{"formula": "ordered Mg0.25Cd0.75S", "sg": "Cmcm", "xc": "r2SCAN+rVV10", "volume [Å³/atom]": 25.4}
{"formula": "Zn18Ga3Al20As19S20", "sg": "Cm", "xc": "r2SCANh", "volume [Å³/atom]": 21.4}
{"formula": "CdZn2S3", "sg": "Cc", "xc": "r2SCAN+rVV10", "volume [Å³/atom]": 21.1}
{"formula": "Mg3Be4Te7", "sg": "P3m1", "xc": "r2SCAN+rVV10", "volume [Å³/atom]": 24.5}
{"formula": "Pd2Ag", "sg": "I4/mmm", "xc": "r²SCAN", "volume [Å³/atom]": 15.6}
{"formula": "Na2W3S4", "sg": "R-3", "xc": "r²SCAN", "volume [Å³/atom]": 18.6}
{"formula": "Ni2ZnGaGe2", "sg": "R3m", "xc": "r²SCAN", "volume [Å³/atom]": 14.8}
{"formula": "Ba2PbTiO6", "sg": "Cm", "xc": "r²SCAN", "volume [Å³/atom]": 14.3}
{"formula": "Sc3AsSe3", "sg": "Pm-3m", "xc": "r2SCAN+rVV10", "volume [Å³/atom]": 22.4}
{"formula": "Ba3La4Ge13", "sg": "Cmcm", "xc": "r²SCAN", "volume [Å³/atom]": 26.1}
{"formula": "FeReO5", "sg": "Cc", "xc": "r2SCAN+U+rVV10", "volume [Å³/atom]": 14.9}
{"formula": "CaCdBe(SO4)F4", "sg": "I-4m2", "xc": "HSEsol", "volume [Å³/atom]": 11.9}
{"formula": "KCo2Ge2", "sg": "I4/mmm", "xc": "r²SCAN", "volume [Å³/atom]": 19.4}
{"formula": "CsNb10P5S10", "sg": "Amm2", "xc": "r2SCAN+rVV10", "volume [Å³/atom]": 22.6}
{"formula": "KGaO2", "sg": "Pbca", "observed": "volume = 15.07 Å³/atom (diffraction)", "xc": "r²SCAN", "volume [Å³/atom]": 15.0}
{"formula": "NaIr5Zn2Al2As", "sg": "I4/mmm", "xc": "r²SCAN", "volume [Å³/atom]": 15.1}
{"formula": "CuNbO3", "sg": "C2/m", "observed": "volume = 13.54 Å³/atom (diffraction)", "xc": "r²SCAN", "volume [Å³/atom]": 13.8}
{"formula": "NiGe2F6", "sg": "Pa-3", "xc": "r2SCAN+U", "volume [Å³/atom]": 16.3}
{"formula": "KSr4Al3(BO3)6", "sg": "R-3", "xc": "r²SCAN", "volume [Å³/atom]": 11.1}
{"formula": "TlBiO2", "sg": "C2/c", "xc": "r²SCAN", "volume [Å³/atom]": 21.9}
{"formula": "LuCuSe2", "sg": "Pnma", "xc": "r²SCAN", "volume [Å³/atom]": 22.5}
{"formula": "Mg5PtV12O36", "sg": "P-1", "xc": "r²SCAN", "volume [Å³/atom]": 11.3}
{"formula": "Hf35TlSn3GeC28Sb10", "sg": "R3", "xc": "r²SCAN", "volume [Å³/atom]": 17.9}
{"formula": "V13S16", "sg": "P-1", "xc": "r²SCAN", "volume [Å³/atom]": 16.5}
{"formula": "ReAl6", "sg": "Cmcm", "xc": "r²SCAN", "volume [Å³/atom]": 16.0}
{"formula": "V2W3O14", "sg": "Pmmn", "xc": "r2SCAN+D4", "volume [Å³/atom]": 13.2}
{"formula": "KIrPtSi2", "sg": "I-4m2", "xc": "r²SCAN", "volume [Å³/atom]": 20.5}
{"formula": "Mn(H2PO4)2", "sg": "C2/c", "xc": "r2SCAN+U+rVV10", "volume [Å³/atom]": 9.4}
{"formula": "PdInSb", "sg": "Aem2", "xc": "r²SCAN", "volume [Å³/atom]": 21.8}
{"formula": "BaMo2S3", "sg": "P-1", "xc": "r²SCAN", "volume [Å³/atom]": 26.5}
{"formula": "Hg8Cd7PdO16", "sg": "P21/m", "case": "no spin", "xc": "HSE06", "volume [Å³/atom]": 16.4}
{"formula": "ScTc4Ge2", "sg": "P4_2/mnm", "xc": "PBEsol", "volume [Å³/atom]": 15.5}